{"compound": "MoO9W2", "space_group": "#65", "method": "MACE-MPA-0 (machine-learned potential)", "atomic volume [Å3/atom]": 15.6}
{"compound": "2H delafossite CuGaO2", "method": "DFT (LDA)", "remark": "doubtful: it includes the strain energy of another functional's geometry", "ΔE_f [eV per atom]": -1.57}
{"compound": "Co2FeSi", "space_group": "#225", "method": "DFT (PBEsol)", "mass density [g/cc]": 7.859, "mean nearest-neighbour distance [Å]": 2.401, "a-axis lattice constant [Å]": 5.546, "average Fe-site bond length (8 nearest neighbors) [Å]": 2.401, "lab value": "a = 5.64 Å (L2_1 Heusler, powder X-ray diffraction)"}
{"compound": "chalcopyrite MgP2Si", "method": "DFT (PBE)", "atomic volume [Å3/atom]": 21.2, "lab value": "volume = 20.65 Å³/atom (diffraction)"}
{"compound": "Ge3Si3Y10", "space_group": "#189", "method": "DFT (PBE)", "remark": "doubtful: the average over energy may be far from the value at the Fermi level itself, and can even change the other way", "D(E) averaged from about 0.4 eV below to about 0.4 eV above E_F [states/eV per atom]": 0.643}
{"compound": "C3Nb4W2", "space_group": "#12", "method": "DFT (PBE)", "atomic volume [Å3/atom]": 13.6}
{"compound": "orthorhombic SiP2", "space_group": "Pbam", "method": "r2SCAN+D3(BJ)", "direction-averaged hole mass m_h (harmonic mean) [mₑ]": 0.680}
{"compound": "Cd2SSe", "space_group": "#115", "system": "[100] axis strained uniaxially by -1%", "method": "PBEsol+D3", "energy difference ΔE with respect to the unstrained lattice [meV/atom]": 0.376, "tension-positive uniaxial stress [GPa]": -0.465}
{"compound": "EuRu2GaAs", "space_group": "I4mm", "system": "-0.75% biaxial strain in the (001) plane", "method": "DFT (PBE)", "maximum local spin moment [μ_B]": 6.472, "energy difference ΔE with respect to the unstrained lattice [meV/atom]": 1.153, "average of the two in-plane principal stresses (tension taken as positive) [GPa]": -1.050}
{"compound": "GeSb2Se4", "space_group": "#166", "method": "DFT (PBEsol)", "D(E) averaged from about 0.2 eV below to about 0.2 eV above E_F [states/eV per atom]": 0.321}
{"compound": "O2Sn", "system": "nanosheet", "method": "hybrid DFT (HSE06)", "theoretical band gap E_g [eV]": 4.38}
{"compound": "CaGa2", "space_group": "P63/mmc", "system": "+1% biaxial strain in the (0001) plane", "method": "PET-OMat-S (machine-learned potential)", "remark": "without LO-TO splitting", "highest optical phonon frequency at Γ [cm-1]": 223}
{"compound": "Al2GdO6Yb", "space_group": "#164", "method": "MACE-MPA-0+D3(BJ) (machine-learned potential)", "atomic volume [Å3/atom]": 11.9}
{"compound": "ZrMo2O8", "system": "sheet", "method": "LAK", "EA [eV]": 5.42}
{"compound": "tetragonal PtS", "method": "DFT (PBE)", "G_VRH [GPa]": 34.39, "aggregate Young's modulus Y (VRH) [GPa]": 94.86, "elastic stiffness constant C11 [GPa]": 192.2, "elastic stiffness constant C12 [GPa]": 53.06, "elastic stiffness constant C13 [GPa]": 116.4}
{"compound": "Al2SSe", "space_group": "#187", "system": "P-6m2 ordered phase, 33% dissimilar pairs", "method": "hybrid DFT (HSE06)", "theoretical band gap E_g [eV]": 1.93}